Computed values

At the PBEsol level, monoclinic Y3Sc2InN6 in Cm shows a unit-cell parameter a of 17.12 Å, a cell length b of 3.331 Å, a c-axis lattice parameter of 5.780 Å, a density ρ of 5.926 g cm⁻³, a mean nearest-neighbor separation of 2.299 Å and a lattice parameter β (conventional cell) of 109.2 deg.

According to PBE, rhombohedral Mg7Pr13Fe4 in R3m has an atomic volume of 27.9 Å3/atom.

At the LDA level, orthorhombic GaAl2BN4 in Pmm2 shows a calculated energy gap of 1.93 eV.

According to r²SCAN, tetragonal K5Sr2Bi3 in I4/mmm has an atomic volume of 43.9 Å3/atom.

According to PET-OMat-S (machine-learned potential), Fe2P-type Pd2Ge has an atomic volume of 15.4 Å3/atom.

At the PBE level, MoP in P-6m2 (-2% biaxial strain in the (10-10) plane) (remark: without LO-TO splitting) shows a highest phonon wavenumber at q = 0 (without LO–TO splitting) of 417 cm-1. In experiments on unstrained MoP (P-6m2), the highest zone-centre phonon is 409 cm⁻¹ (single crystal, Raman at room temperature).

According to PBE, cubic perovskite KMnF3 has a calculated energy gap of 2.48 eV.

At the PET-OMat-S (machine-learned potential) level, monoclinic Sn2CGe in Pm (remark: without LO-TO splitting) shows a highest phonon wavenumber at q = 0 (without LO–TO splitting) of 776 cm-1.

According to PBEsol, orthorhombic ordered Sn0.5Si0.25Ge0.25S2 in Pmmm has a near-Fermi-level density of states (DOS, window half-width ≈ 0.4 eV) of 0.192 states/eV per atom.

At the PBEsol level, tetragonal Co2Ir in I4/mmm (at 2.5 GPa) shows a unit-cell parameter a of 2.596 Å, a c-axis lattice parameter of 10.37 Å, a density ρ of 14.74 g cm⁻³, a mean nearest-neighbor separation of 2.485 Å, a minimum first-shell coordination distance d_min of Ir of 2.559 Å and a maximum first-shell bond length around iridium of 2.596 Å.

At the PBEsol level, tetragonal Hf3Zr4C2N5 in I4mm (-0.8% biaxial strain in the (001) plane) shows a near-Fermi-level density of states (DOS, window half-width ≈ 0.4 eV) of 0.262 states/eV per atom, an E(ε) − E(0) of 3.194 meV atom⁻¹ and an average in-plane stress (σxx + σyy)/2 (tensile > 0) of -5.353 GPa.

At the LDA level, tetragonal Ba2CoTaO6 in P4/mmm shows a net spin moment of 0.24 μ_B/atom.

According to LDA (VWN), orthorhombic W2Co in Fmmm has a near-Fermi-level density of states (DOS, window half-width ≈ 0.2 eV) of 0.548 states/eV per atom and an average vF of 4.848 10⁵ m/s.

According to MACE-MPA-0 (machine-learned potential), trigonal KMgBiH6 in P3m1 has a formation enthalpy of 0.10 eV/atom.

According to PBE, hexagonal Pd6GeSi2 in P-6 has a unit-cell parameter a of 6.623 Å, a c-axis lattice parameter of 3.501 Å, a density ρ of 9.581 g cm⁻³, a mean nearest-neighbor separation of 2.500 Å, a minimum first-shell coordination distance d_min of Pd of 2.455 Å and a maximum first-shell bond length around palladium of 2.955 Å.

At the SevenNet-0 (machine-learned potential) level, NiAl2 in P-3m1 shows a lowest q = 0 optical phonon frequency ν_opt (minus sign if imaginary) of 170.7 cm-1.

At the PBEsol level, monoclinic ordered SnPb2Se1.5Te1.5 in Cm shows a formation enthalpy of -0.41 eV/atom.

At the PET-MAD-S 1.6 (machine-learned potential) level, In2GaN3 in P3m1 shows a formation enthalpy of -0.23 eV/atom.

According to PBE, monoclinic Sr2RuSnO6 in C2/m (+2% uniaxial strain along [001]) has a unit-cell parameter a of 9.872 Å, a cell length b of 5.642 Å, a c-axis lattice parameter of 5.887 Å, a density ρ of 6.137 g cm⁻³, a mean nearest-neighbor separation of 2.129 Å and a minimum first-shell coordination distance d_min of Sn of 2.078 Å.

According to PBE+D3(BJ), rhombohedral AlF3 has a mean high-frequency relative permittivity of 1.935, a mean long-wavelength refractive index of 1.391 and a birefringence Δn (ne − no) of 0.001. In experiments on it, the refractive index is 1.376.

According to PBEsol, tetragonal Ba2LaNbO6 in P4/mmm has a formation enthalpy of -2.84 eV/atom.

According to PBEsol, SnSi5C6 in P3m1 (at 3 GPa) has a hole conductivity effective mass (directional harmonic mean) of 0.614 m_e.

At the PET-OMat-S (machine-learned potential) level, rhombohedral PrY in R-3m (remark: not the ground state) shows a formation enthalpy of 0.00 eV/atom.

At the PBE+D3 level, rhombohedral ordered Cd0.625Hg0.375S0.875Se0.125 in R3m shows an atomic volume of 26.0 Å3/atom.

At the PBEsol level, L11 NiCu in R-3m (+1.5% uniaxial strain along [0001]) shows a mean lateral strain ε_lat of -0.339 %.

At the RPBE level, rock-salt ZrC in Fm-3m shows a calculated energy gap of 0.00 eV.

At the GLLB-SC level, tetragonal ordered ZnS0.5Se0.5 in P-4m2 (+1.5% biaxial strain in the (110) plane, other dimensions held) shows a calculated minimum direct band gap of 2.431 eV.

At the LAK level, CuSnO2 in P4mm shows a calculated energy gap of 0.00 eV.

According to PBE, tetragonal ordered PtIn1.5Ga0.5 in P-4m2 has an atomic volume of 21.5 Å3/atom.

At the PBEsol+D3 level, InAlSb2 in R3m (+2.25% shear strain between [1-100] and [0001]) shows a lowest q = 0 optical phonon frequency ν_opt (minus sign if imaginary) of 37.42 cm-1.

At the PBE level, WO3 in Pm-3m (+2% biaxial strain in the (001) plane) shows an atomic volume of 14.5 Å3/atom. Experimentally, unstrained WO3 (P21/c) has a volume of 13.22 Å³/atom (diffraction).

According to PBEsol, chalcopyrite CuAlSe2 in I-42d (+3% biaxial strain in the (001) plane) (remark: doubtful) has a mean high-frequency relative permittivity of 8.421 and a mean long-wavelength refractive index of 2.902. In experiments on unstrained CuAlSe2 (chalcopyrite, I-42d), the electronic permittivity is 6.3 (from refractive index squared) and the refractive index is 2.6.